V2SiO7 (space group P4_2/m) was studied in r2SCAN+U, where its computed energy gap equals 3.64 eV.
SrTiNF3 (space group Cmc2_1) was studied in DFT-HSE06, where its computed energy gap equals 2.38 eV.
Sr2CuO2Br2 (space group I4/mmm) was studied in DFT-HSE06, where its computed energy gap equals 2.69 eV.
Ba2AsBr (space group R-3m) (start: r²SCAN) was studied in GW (G0W0 from r2SCAN), where its computed energy gap equals 2.27 eV.
Within DFT-r2SCAN, Cr2TaNbO8 (space group P2) is found to have a computed energy gap of 1.93 eV.
Li2CaGe (space group Pnnm) was studied in DFT-HSE06, where its computed energy gap equals 0.29 eV.
MgAu2Ga (space group P63/mmc) was studied in DFT-PBE, where its computed energy gap equals 0.00 eV.
Within r2SCAN+rVV10, Bi2CdSe4 (space group C2/m) is found to have a computed energy gap of 1.27 eV.
Sr3UO6 (space group P2_1/c) was studied in r2SCANh, where its computed energy gap equals 3.55 eV.
Within DFT-HSE06, CoTiAs2O6 (space group I-42d) is found to have a computed energy gap of 3.78 eV.
K3TlV2O8 (space group P-3m1) was studied in DFT-r2SCAN, where its computed energy gap equals 3.06 eV.
LaBi2O4Cl (space group P4/mmm) was studied in DFT-r2SCAN, where its computed energy gap equals 1.68 eV. As measured, LaBi2O4Cl (P21/c) has a band gap of 2.79 eV (powder, optical absorption edge).
RaBaSiS4 (space group Pnma) was studied in DD-RSH-CAM with spin-orbit coupling, where its computed energy gap equals 5.04 eV.
NaAcS2 (space group I4_1/amd) was studied in DFT-HSE06, where its computed energy gap equals 3.52 eV.
Within HSEsol, K2PdBr5 (space group P4/mmm) is found to have a computed energy gap of 0.93 eV.
Tl2AgAsS4 (space group I-42m) was studied in DD-r2SCANH with spin-orbit coupling, where its computed energy gap equals 1.73 eV.
CeMgN2 (space group R-3m) was studied in DFT-HSE06, where its computed energy gap equals 2.46 eV.
Within an optimally tuned hybrid with spin-orbit coupling, LuAgF4 (space group P-6) is found to have a computed energy gap of 7.13 eV.
CsPb2I2Cl3 (space group C2/c) was studied in DFT-PBE, where its computed energy gap equals 2.88 eV.
Within an optimally tuned hybrid, BeSO4 (space group P3_121) is found to have a computed energy gap of 11.61 eV.
Li6NICl2 (space group C2/m) was studied in DFT-HSE06, where its computed energy gap equals 3.70 eV.
Within r2SCAN+D4, PtTeCl (space group P2_1/c) is found to have a computed energy gap of 1.10 eV.
Ra2P2PoS5 (space group P-1) was studied in DFT-HSE06, where its computed energy gap equals 2.16 eV.
Within G0W0 with spin-orbit coupling, PbF2 (space group P6_3/mmc) is found to have a computed energy gap of 5.97 eV. Experiment gives PbF2 (cubic, Fm-3m) a band gap of 5.0 eV.
Within r2SCAN+D4, PH3F2 (space group P6_3/mmc) is found to have a computed energy gap of 6.77 eV.
Within DFT-r2SCAN, TlGa2ClF6 (space group Pc) is found to have a computed energy gap of 4.16 eV.
Within r2SCAN+D4, Si5N2Te2Cl10 (space group P1) is found to have a computed energy gap of 2.95 eV.
KCdCl3 (space group R-3m) was studied in DFT-HSE06, where its computed energy gap equals 4.52 eV.
Fr2CoO3 (space group Cmcm) was studied in r2SCAN+U, where its computed energy gap equals 1.77 eV.
Within G0W0 with spin-orbit coupling, RhSbS (space group P2_13) is found to have a computed energy gap of 1.48 eV.
Within DFT-HSE06, K2BaO2 (space group P4_2/nmc) is found to have a computed energy gap of 3.14 eV.
cubic Na3PSe4 (space group I-43m) was studied in HSEsol, where its computed energy gap equals 2.04 eV.